Calculated properties

Formula & Symmetry & System & Method & Remark & Volume [Å^3/atom] & experiment \\
\hline
SnGeSSe & R3m, No. 160 & - & r2SCAN & - & 25 & - \\
Nb2TaRh & P4/mmm & - & PBEsol & - & 17 & - \\
HfTa$_2$W$_3$C$_6$ (hafnium tantalum tungsten carbide) & P4mm, No. 99 & - & r2SCAN & - & 11 & - \\
Ti-Cu-Al compound TiCuAl$_6$ & P4/mmm, No. 123 & - & HSE06 & - & 15 & - \\
AlB2-type VB$_2$ & P6/mmm, No. 191 & - & LDA & - & 8 & volume 7.93 Å³/atom (295 K, diffraction) \\
AlIn$_3$P$_2$N$_2$ & Pmm2, No. 25 & - & SOGGA & - & 18 & - \\
Zr4CN3 & Cmmm & - & PBEsol & - & 12 & - \\
CuHfN2 & I41/amd & - & PBEsol & - & 11 & - \\
Mo2Cr3Fe & R-3m & -3% uniaxial strain along [11-20] & PBEsol & - & 12 & - \\
Zn3Pt6CoNi2 & C2/m & - & HSE03 & doubtful & 14 & - \\
zinc-blende Si$_{0.5}$Ge$_{0.5}$ & F-43m, No. 216 & under uniaxial strain of +2.4% in the [001] direction & PET-OMAD-S (machine-learned potential) & - & 21 & - \\
InAsS & P2$_1$/m, No. 11 & under uniaxial strain of +2.4% in the [100] direction & r²SCAN+SOC & - & 23 & - \\
SnBa$_4$SiO$_8$ & Pm, No. 6 & - & r2SCAN & - & 19 & - \\
Au$_2$SbTe & P-6m2, No. 187 & - & WC & - & 24 & - \\
GaNbO$_4$ (gallium niobium oxide) & C2/m, No. 12 & +1.5% (001) biaxial strain & PBEsol & - & 13 & unstrained GaNbO4 (C2): volume 12.59 Å³/atom (diffraction) \\
Ti-V-Zn compound Ti$_2$VZn & P4/mmm, No. 123 & - & MACE-MPA-0 (machine-learned potential) & - & 15 & - \\
GaCsSbH & P3m1, No. 156 & - & r2SCAN & - & 29 & - \\
Mg4ZnAl & I422 & - & PET-OMAD-S (machine-learned potential) & - & 20 & - \\
Au$_2$Tl$_2$Se$_3$S & Amm2, No. 38 & under uniaxial strain of +2.4% in the [010] direction & r2SCAN & - & 27 & - \\
B2 InRh & - & - & LDA & - & 16 & volume 16.32 Å³/atom (diffraction) \\
Ti$_3$NiN (titanium nickel nitride) & Cmcm, No. 63 & - & PET-OMat-S (machine-learned potential) & - & 13 & - \\
SnHgCuAgS$_4$ & I-4, No. 82 & - & WC & - & 23 & - \\
W-Mo-Co compound WMo$_2$Co$_2$ & I4mm, No. 107 & - & r²SCAN+rVV10 & - & 14 & - \\
ordered Mg$_{0.5}$Cd$_{0.5}$Pt & I4/mmm, No. 139 & - & HISS+SOC & - & 16 & - \\